With DFT-LDA, we obtain for WC-type niobium mononitride a density of states N(E) averaged over approximately E_F ± 0.2 eV of 0.121 states/eV per atom.
With MACE-MPA-0 (machine-learned potential), we obtain for a neutral O vacancy (site 6 of 6) in K3NdP2O8 in P21/m (28-atom cell, from the pure elements) a defect formation enthalpy ΔH_f of 5.01 eV.
With DFT-LDA, we obtain for a neutral As vacancy (next to 2 Al, 1 Ga and 1 In) in InGaAlAs3 in Cm (36-atom cell) (remark: doubtful) a total spin magnetic moment of the cell of 0.436 μB and a largest on-site spin moment of 0.022 μB.
With DFT (PBE), we obtain for WGeSn(100) in C2/m (17.3 Å film) (remark: doubtful: it includes the strain energy of another functional's geometry) a γ_surf of 0.83 J/m^2.
With optB86b-vdW, we obtain for the (111) surface of L12 TiZn3 in Pm-3m (11.1 Å film) (remark: doubtful: it includes the strain energy of another functional's geometry) a γ_surf of 1.68 J/m^2.
With PET-OMAD-S (machine-learned potential), we obtain for Ti₆BSi₂ in P6̄2m a formation energy per atom of -0.69 eV/atom.
Calculations on L21 MnNi₂Sb with PET-OMat-S (machine-learned potential) yield a cell volume per atom of 13.8 Å³/atom. When MnNi2Sb (Fm-3m) is measured, the volume is 13.50 Å³/atom (diffraction).
Calculations on Fe₅PtNi₄(110) in Pmmm (6.3 Å film) with DFT (PBE) yield a net magnetization of 1.71 μB per atom.
Calculations on the (110) surface of Sc3In2N5 in I4/mmm (4.6 Å film) with r2SCAN meta-GGA yield an electron affinity of 3.39 eV.
Calculations on LaScTaNbO8 in I-4 with r2SCAN meta-GGA yield a volumetric mass density of 6.480 g cm⁻³, a mean distance to the closest neighbouring atom of 1.958 angstrom, a lattice parameter along the a axis of 5.223 angstrom, a lattice parameter c of 11.00 angstrom, an average bond length from Ta to its 4 closest atoms of 1.885 angstrom and an average bond length from Nb to its 4 closest atoms of 1.874 angstrom.
With r2SCAN meta-GGA, we obtain for NaMoO₂(112̄0) in R3̄m (5.6 Å film) an E_vac − E_VBM of 1.97 eV.
With r2SCAN+rVV10, we obtain for a sheet of Mo2Te3S in Cm (1 layer) a calculated smallest direct gap of 1.236 eV.
Calculations on the (101) surface of Zr2Ir in I4/mcm (8.5 Å film) with DFT-LDA (remark: doubtful: it includes the strain energy of another functional's geometry) yield a γ_surf of 2.25 J/m^2.
With DFT (PBEsol), we obtain for full-Heusler Co₂FeAl(110) (4.0 Å film) (remark: doubtful) a shortest interatomic contact of 2.318 angstrom.
Calculations on Pb₃Se₂Te in C2/c with DFT (PBEsol) yield a cell volume per atom of 29.9 Å³/atom.
Calculations on In₂Ga₃As₅ in C2 with MACE-MPA-0 (machine-learned potential) (remark: without LO-TO splitting) yield a highest phonon wavenumber at q = 0 (without LO–TO splitting) of 240 1/cm. Experiment gives In0.4Ga0.6As (alloy, F-43m) a highest zone-centre phonon of 260 cm⁻¹ (far-infrared reflectivity).
With r2SCAN meta-GGA, we obtain for Ba₂SrTi₃O₉ in Pm a calculated largest gap near E_F of 2.552 eV and a calculated HOMO-LUMO gap of 2.552 eV.
With PET-MAD-S 1.6 (machine-learned potential), we obtain for WC-type tungsten mononitride(112̄0) (4.3 Å film) a γ_surf of 2.25 J/m^2.
Calculations on a free-standing 2D crystal of BiSbSeTe₂ in P2₁/m (2 layers) with r2SCAN+D3(BJ) yield an electron effective mass of 0.10 m_0.
Calculations on the (0001) surface of corundum-type Ti2O3 in R-3c (4.6 Å film) with DFT (PBEsol) yield a work function φ of 3.35 eV. Measurements on Ti2O3 (R-3c) find a work function of 3.9 eV (single crystal, (10-12) face, UHV cleaved).
Calculations on a neutral Nb-on-Ti antisite in TiNbN2 in I41/amd (32-atom cell) with WC yield a density of states N(E) averaged over approximately E_F ± 0.4 eV of 0.465 states/eV per atom.
Calculations on a neutral Ti self-interstitial (Tiᵢ) in TiCoGe₂Si₂ in R3m (24-atom cell) with DFT (PBE) yield a density of states N(E) averaged over approximately E_F ± 0.4 eV of 0.480 states/eV per atom.
Calculations on Cd₃Hg₂SeTe₄ in I4̄m2 with PET-OMAD-S+D3(BJ) (machine-learned potential) yield a bulk modulus B of 47 GPa.
With SevenNet-0 (machine-learned potential), we obtain for a substitutional As impurity at the Sn site (As_Sn) in Nb₂CSn MAX phase in P6₃/mmc (1 in 8) a substitution energy E_sub of -0.52 eV.
Calculations on a (10-10) film of MoP (about 14 Å thick) with r2SCAN meta-GGA yield a density of states N(E) averaged over approximately E_F ± 0.2 eV of 0.472 states/eV per atom.
With vdW-DF-cx, we obtain for TaNbN₂(101̄0) in P3̄m1 (10.0 Å film) a work function φ of 4.37 eV.
Calculations on a sheet of HfZrS2Te2 in Pm (1 layer) with PBE+D3(BJ) (remark: doubtful: the k-mesh, or the interpolation on it, may be too coarse) yield a density of states N(E) averaged over approximately E_F ± 0.2 eV of 0.202 states/eV per atom.
Calculations on wurtzite aluminium phosphide(112̄0) (17.4 Å film) with r2SCAN meta-GGA yield a γ_surf of 0.95 J/m^2.
Calculations on HfZrZn(110) in I4mm (11.4 Å film) with DFT (PBE) (remark: doubtful: it includes the strain energy of another functional's geometry) yield a γ_surf of 1.70 J/m^2.
With RPBE, we obtain for SnSi₂(100) in I4₁/amd (6.1 Å film, hydrogen-capped) an electron affinity of 3.39 eV.
With DFT (PBE), we obtain for Ti₂CN in Cmmm a density of states N(E) averaged over approximately E_F ± 0.4 eV of 0.312 states/eV per atom.
Calculations on a substitutional Cd impurity at the Zn site (Cd_Zn) in kesterite copper zinc tin sulfide (1 in 4) with DFT (PBEsol) yield a substitution energy E_sub of 0.48 eV.